Computed values

When Hg2ZnSSe2 (P3m1) is calculated with r²SCAN, the unit-cell parameter a is 4.159 angstrom, the lattice parameter c is 20.84 angstrom, the density is 6.987 g/cm3 and the average distance from each atom to its closest neighbor is 2.521 angstrom.

We ran r²SCAN on Ga3Al2AsSb4 (R3m) and found that its unit-cell parameter a is 4.290 angstrom, its lattice parameter c is 52.53 angstrom, its density is 4.909 g/cm3, its average distance from each atom to its closest neighbor is 2.599 angstrom, its min. As–1NN distance is 2.458 angstrom and its longest center-to-vertex distance in the As coordination polyhedron is 2.580 angstrom.

When Ba2SrSO6 (Fm-3m) (under an applied pressure of 4.5 GPa) is calculated with r²SCAN, the unit-cell parameter a is 8.094 angstrom, the density is 6.143 g/cm3, the average distance from each atom to its closest neighbor is 1.991 angstrom, the min. Sr–1NN distance is 2.363 angstrom, the longest center-to-vertex distance in the Sr coordination polyhedron is 2.363 angstrom and the change in cell volume is -3.247 %.

When TlCdFBr2 (P21/m) is calculated with r2SCAN+rVV10, the unit-cell parameter a is 7.938 angstrom, the unit-cell edge length b is 4.045 angstrom, the lattice parameter c is 8.785 angstrom, the density is 6.157 g/cm3, the average distance from each atom to its closest neighbor is 2.505 angstrom and the lattice angle β of the conventional cell is 108.6 deg.

We ran HSE on Cs4TeHI (I4mm) and found that its unit-cell parameter a is 5.800 angstrom, its lattice parameter c is 20.19 angstrom, its density is 3.849 g/cm3, its average distance from each atom to its closest neighbor is 3.366 angstrom and its average distance between each Cs atom and its closest neighbour is 3.234 angstrom.

When Sc2Br4ICl (Cm) is calculated with HSE06+D3, the unit-cell parameter a is 6.764 angstrom, the unit-cell edge length b is 11.73 angstrom, the lattice parameter c is 7.019 angstrom, the density is 3.633 g/cm3, the average distance from each atom to its closest neighbor is 2.622 angstrom and the lattice angle β of the conventional cell is 110.1 deg.

We ran r²SCAN on LaZn2 (P6/mmm) and found that its unit-cell parameter a is 4.615 angstrom, its lattice parameter c is 3.693 angstrom, its density is 6.574 g/cm3, its average distance from each atom to its closest neighbor is 2.857 angstrom and its mean Zn–neighbor distance (3 nearest neighbors) is 2.665 angstrom.

When chalcopyrite CdGeP2 ((110) in-plane biaxial strain of -3%) is calculated with HSE, the unit-cell parameter a is 5.744 angstrom, the lattice parameter c is 10.52 angstrom, the density is 4.736 g/cm3, the average distance from each atom to its closest neighbor is 2.354 angstrom, the min. Ge–1NN distance is 2.299 angstrom and the longest center-to-vertex distance in the Ge coordination polyhedron is 2.320 angstrom. Experiment gives unstrained CdGeP2 (I-42d) a = 5.741, c = 10.775 Å. Experiment gives unstrained CdGeP2 (chalcopyrite, I-42d) a density of 4.48 g/cm³.

We ran HSE on InGa3P2Sb2 (P-4m2) ((001) in-plane biaxial strain of -1%) and found that its unit-cell parameter a is 4.138 angstrom, its lattice parameter c is 11.93 angstrom, its density is 5.117 g/cm3, its average distance from each atom to its closest neighbor is 2.514 angstrom, its min. P–1NN distance is 2.433 angstrom and its longest center-to-vertex distance in the P coordination polyhedron is 2.557 angstrom.

We ran HSE06+D3 on ordered BBr0.5I2.5 (Pm) (under an applied pressure of 4 GPa) and found that its unit-cell parameter a is 6.462 angstrom, its unit-cell edge length b is 6.522 angstrom, its lattice parameter c is 6.490 angstrom, its density is 5.144 g/cm3, its average distance from each atom to its closest neighbor is 2.041 angstrom and its min. Br–1NN distance is 1.888 angstrom.

We ran HSE06+D3 on Kr (P63/mmc) (at 2 GPa) and found that its unit-cell parameter a is 3.776 angstrom, its lattice parameter c is 6.169 angstrom, its density is 3.654 g/cm3, its average distance from each atom to its closest neighbor is 3.776 angstrom, its min. Kr–1NN distance is 3.776 angstrom and its longest center-to-vertex distance in the Kr coordination polyhedron is 3.777 angstrom. In the lab, Kr (P63/mmc) shows a = 4 Å (film, 26 K). In the lab, Kr (solid, Fm-3m) at ambient pressure shows a density of 3.092 g/cm³ (0 K).

When CoGe (Pnma) is calculated with r²SCAN, the unit-cell parameter a is 5.354 angstrom, the unit-cell edge length b is 3.145 angstrom, the lattice parameter c is 6.094 angstrom, the density is 8.516 g/cm3, the average distance from each atom to its closest neighbor is 2.324 angstrom and the mean Co–neighbor distance (6 nearest neighbors) is 2.383 angstrom. Measurements on CoGe (Ni3Sn4 type, C2/m) find a density of 8.24 g/cm³ (pycnometric).

We ran r²SCAN on γ-TeO2 (P212121) (uniaxial strain ε = -2.4% along [100]) and found that its unit-cell parameter a is 4.327 angstrom, its unit-cell edge length b is 4.891 angstrom, its lattice parameter c is 8.815 angstrom, its density is 5.683 g/cm3, its average distance from each atom to its closest neighbor is 1.876 angstrom and its min. Te–1NN distance is 1.858 angstrom. Experimentally, TeO2 (P212121) has a = 4.351, b = 4.898, c = 8.576 Å (diffraction, on the paper's own axes). Experimentally, unstrained TeO2 (paratellurite, P41212) has a density of 6 g/cm³ (293 K).

We ran r²SCAN on In3AlN3As (P3m1) and found that its unit-cell parameter a is 3.646 angstrom, its lattice parameter c is 11.88 angstrom, its density is 5.932 g/cm3 and its average distance from each atom to its closest neighbor is 2.120 angstrom.

When Rh2B (Pnnm) is calculated with r²SCAN (remark: doubtful: a label or description may not fit the structure that was computed), the unit-cell parameter a is 4.548 angstrom and the unit-cell edge length b is 4.958 angstrom.

We ran r²SCAN on Pb2SnSTe2 (P3m1) (at 6 GPa) and found that its unit-cell parameter a is 4.306 angstrom, its lattice parameter c is 10.48 angstrom, its density is 8.095 g/cm3, its average distance from each atom to its closest neighbor is 2.995 angstrom, its longest center-to-vertex distance in the Pb coordination polyhedron is 3.141 angstrom and its change in cell volume is -10.55 %.